Calculated properties

Crystal	Space group	System	Theory	Remark	Result	expt.
α-BiB3O6	C2	-	PBE	-	hole conductivity effective mass (directional harmonic mean) 1.649 m₀	-
TiLi₄O₄	Cmcm, orthorhombic	-	PBE	-	calculated direct band gap 4.644 eV	-
MoWS₃Te	P6̄m2, hexagonal	-	PBE+D3(BJ)	-	V/N 19 Å³ per atom	-
Zn₂SiO₄	I4̄2d, tetragonal	(001) plane strained biaxially by -2%	PBE	-	cell parameter a 6.980 Å; unit-cell edge length c 6.692 Å; crystallographic density Dx 4.540 g/cm³; mean nearest-neighbour distance 1.746 Å; shortest center-to-vertex distance in the O coordination polyhedron 1.653 Å; longest O bond length in the first coordination shell 1.653 Å	unstrained Zn2SiO4 (I-42d): a = 7.007, c = 6.464 Å (diffraction structure refinement); unstrained Zn2SiO4 (willemite, R-3): density = 4 g/cm³ (specific gravity of mineral)
Sn₃C₂Ge	I4̄m2, tetragonal	uniaxial strain ∥ [110]: +2%, transverse dimensions constant	PBE+D3(BJ)	doubtful	mean density of states in a window of roughly ±0.2 eV centred on EF 0.098 states/eV per atom	-
VTiHfN₃	P3m1, trigonal	-	PET-OMAD-S (machine-learned potential)	-	incompressibility 260 GPa	-
Zr₃Hf	P6̄m2, hexagonal	-	r2SCAN	-	calculated energy gap 0.0 eV	-
NbSrO₃	P4/mbm, tetragonal	-	LAK	-	mean density of states in a window of roughly ±0.2 eV centred on EF 0.246 states/eV per atom	-
Ge₃SiO₈	Immm, orthorhombic	-1.2% axial strain in the [100] direction	PBE0@PBE	-	calculated direct band gap 4.647 eV	-
PtZrS₄	P2/c, monoclinic	-	PBE+D3(BJ)	-	ΔEf -1.0 eV atom⁻¹	-
Zn₂TlNaF₆	Pmm2, orthorhombic	at 7.5 gigapascals	SCAN	-	conduction-band effective mass 0.58 m₀	-
Cs₄HFCl₂	Cmmm, orthorhombic	-	PBE	-	V/N 35 Å³ per atom	-
KLiH2Te2	Pm	-	MACE-MPA-0 (machine-learned potential)	-	V/N 29 Å³ per atom	-
Ge₃Si₅	Cm, monoclinic	-	PBEsol	-	cell parameter a 12.93 Å; unit cell dimension b 3.900 Å; unit-cell edge length c 6.750 Å; crystallographic density Dx 3.550 g/cm³; mean nearest-neighbour distance 2.367 Å; angle between the a and c axes of the conventional cell 100.0 °	-
TiZrS₄	P3m1, trigonal	-	rev-vdW-DF2	-	crystallographic density Dx 3.525 g/cm³; mean nearest-neighbour distance 2.498 Å; cell parameter a 3.536 Å; unit-cell edge length c 23.26 Å; average distance from the Ti site to its 6 nearest neighbors 2.455 Å	-
WMoAl10	P312	+2% biaxial strain in the (0001) plane	EAM (force field)	-	V/N 17 Å³ per atom	-
cubic SrCl₂	-	-	PBE	-	cell parameter a 7.043 Å; crystallographic density Dx 3.013 g/cm³; mean nearest-neighbour distance 3.050 Å; shortest center-to-vertex distance in the Sr coordination polyhedron 3.050 Å; longest Sr bond length in the first coordination shell 3.050 Å	a = 6.98 Å (C1 (fluorite or antifluorite type)), density = 3.052 g/cm³ (cubic, 298 K)
spinel In₂CdO₄	-	-	PBE0	-	calculated energy gap 3.1 eV	-
TiHfPb₂O₆	P4/mmm, tetragonal	at 5 gigapascals	LDA	-	V/N 12 Å³ per atom	-
SnSi₅C₆	P31m, trigonal	-	PBEsol	-	ΔEf 0.0 eV atom⁻¹	-
Al3InN4	P-43m	-	PBE	-	lowest zone-center optical phonon frequency (negative if imaginary) 192.1 cm-1	-
Ge₃Si₃N₈	Pm, monoclinic	-1.5% axial strain in the [100] direction	PBE	-	calculated energy gap 3.1 eV	-
SiO2	Pna21	+1.2% uniaxial strain along [001]	PBE+D3(BJ)	-	V/N 15 Å³ per atom	unstrained SiO2 (P3221): volume = 12.55 Å³/atom (diffraction)
NbTiCrN₃	P3m1, trigonal	-	PBEsol	-	cell parameter a 3.006 Å; unit-cell edge length c 7.224 Å; crystallographic density Dx 6.898 g/cm³; mean nearest-neighbour distance 2.087 Å; shortest center-to-vertex distance in the N coordination polyhedron 2.055 Å; longest N bond length in the first coordination shell 2.187 Å	-